First-principles data

compound, space group, system, experiment, theory, remark, result
orthorhombic Ge3Sn2SeTe4, "Imm2, orthorhombic", +3% (001) biaxial strain, -, SOGGA, -, "energy relative to the unstrained cell 15.66 meV/atom; mean in-plane stress, positive in tension 3.034 GPa"
monoclinic C12H10S2, "P21/c, monoclinic", -, -, HSE06+D3, -, volume 11.4 Å³/atom
trigonal ZrSnS2Se2, "P3m1, trigonal", -1.2% (0001) biaxial strain, -, r2SCAN+D3(BJ), -, mean electron mass 0.44 m_e
hexagonal TaW3Se8, "P-6m2, hexagonal", uniaxially strained by -1% along [11-20], -, DFT (LDA), -, density of states within about 0.4 eV of the Fermi level 0.203 states/eV per atom
trigonal SnHgS2, "P-3m1, trigonal", -, -, MVS, -, theoretical band gap 0.00 eV
trigonal SrRh2Se6, "P-31m, trigonal", -, -, DFT-r2SCAN, -, energy of formation -0.63 eV/atom
tetragonal CdGeS2, "P4/mmm, tetragonal", -, -, GAM, -, energy of formation -0.21 eV/atom
orthorhombic Eu2SnSeTe2, "Imm2, orthorhombic", -, -, SevenNet-0 (machine-learned potential), -, energy relative to the Immm order -3.405 meV/atom
D022 VAl3, "I4/mmm, tetragonal", -, "a = 3.78, c = 8.321 Å (D022)", DFT-r2SCAN, -, density 3.798 g/cm³; mean distance to the nearest neighbour 2.646 Å; lattice constant a 3.742 Å; lattice constant c 8.235 Å; mean distance from the Al site to its 12 nearest neighbours 2.737 Å
orthorhombic AlGaS2Te, "Imm2, orthorhombic", -, -, PET-MAD-S 1.6 (machine-learned potential), -, volume 25.8 Å³/atom
rhombohedral Cd2Mg5S4Se3, "R3m, rhombohedral", -, -, DFT-PBEsol, -, mean electron mass 0.21 m_e
p-chloranil (C6Cl4O2), -, -1.5% (001) biaxial strain, -, GW (G₀W₀@r2SCAN), -, theoretical smallest direct gap 4.198 eV
C8H10, Pbca, -, "volume 9.77 Å³/atom (150 K, diffraction)", HSE06+D3, doubtful: two programs disagree under rVV10, volume 9.4 Å³/atom
tetragonal Ca2Au4GaGe3, "P-4m2, tetragonal", -, -, MACE-MPA-0 (machine-learned potential), -, bulk modulus 70 GPa
Ag5Ni3, Amm2, -, -, DFT-PBEsol, -, volume 14.3 Å³/atom
triclinic C32H26N2O4, "P-1, triclinic", -, -, DSH, -, theoretical band gap 1.93 eV